First-principles data

[r2SCAN] Nb-Ta-Ir-Pt compound NbTa5IrPt (Pmm2), +2% equibiaxial strain in (100): average volume per atom = 17.6 Å3/atom
[PBEsol] barium tin titanium oxide (BaSnTi2O6) (Pmm2) (remark: doubtful): relative permittivity ε_r (electronic contribution, averaged over directions) = 6.820, orientationally averaged refractive index in the long-wavelength limit = 2.611
[PET-MAD-S 1.6 (machine-learned potential)] zinc-blende SnC, uniaxial [110] strain of -0.8%: strain energy = 0.738 meV per atom, tension-positive uniaxial stress = -1.815 GPa
[PBEsol] tantalum arsenide (TaAs) (Fm-3m): average volume per atom = 17.7 Å3/atom
[PBE+U] sodium lithium vanadium oxide (NaLiV4O10) (Pm): E_f = -2.40 eV/atom
[optB86b-vdW] cobalt vanadium zirconium silicide (Co4VZrSi4) (C2/m): density of electronic states g(E) within roughly 0.2 eV on either side of the Fermi level = 0.588 states/eV per atom, spin polarisation near the Fermi level = 5.84 %, largest single-site spin moment (m_max) = 0.413 Bohr magnetons
[PBE] ordered W0.5Mo0.5O2 (P2_1/c), lattice fixed to that of WVO4: average distance from each atom to its closest neighbor = 1.946 Å, average distance from the Mo site to its 6 nearest neighbors = 2.025 Å
[AM05] cubic perovskite BaSnO3 (remark: doubtful: the gap is so narrow that the bands may be inverted): effective mass of electrons = 0.10 mₑ [measured: BaSnO3 (cubic perovskite, Pm-3m): electron mass 0.19 m_e (film, 1.6e+19 carriers per cm³, n-type, at or below this carrier density)]
[PBEsol] Al-Au compound Al2Au (I4/mcm), (110) biaxial strain, ε_∥ = +2.25%, ε_⊥ = 0: density of electronic states g(E) within roughly 0.2 eV on either side of the Fermi level = 0.370 states/eV per atom, strain energy = 12.55 meV per atom, average in-plane normal stress (+ tensile, − compressive) = 4.715 GPa
[HSEsol] ordered Sn0.5Ge0.5S2, two-dimensional crystal, in-plane uniaxial ε = +1%, ⊥ shortest lattice translation: theoretical electronic band gap = 1.69 eV
[TPSS] Au-Zn-Ga compound AuZn2Ga2 (Ccc2): theoretical electronic band gap = 0.00 eV
[vdW-DF-cx] strontium hafnium oxide (SrHfO3) (Imma) (remark: doubtful: it includes the strain energy of another functional's geometry): E_f = -3.65 eV/atom [measured: SrHfO3 (Pnma): formation enthalpy -1784 kJ/mol (298 K, Kubaschewski's thermochemical tables)]
[PBEsol] ordered Sn0.5Si0.5O2 (P2_1/c): E_f = -2.21 eV/atom
[HSE06] Bi2O2ClBr, two-dimensional crystal: CBM depth below vacuum = 4.33 eV
[LDA] antiperovskite Sc3BIn: density of electronic states g(E) within roughly 0.2 eV on either side of the Fermi level = 0.979 states/eV per atom
[MACE-MPA-0 (machine-learned potential)] CoRuGeSi (P4mm), -1% biaxial strain in the (110) plane: average volume per atom = 13.0 Å3/atom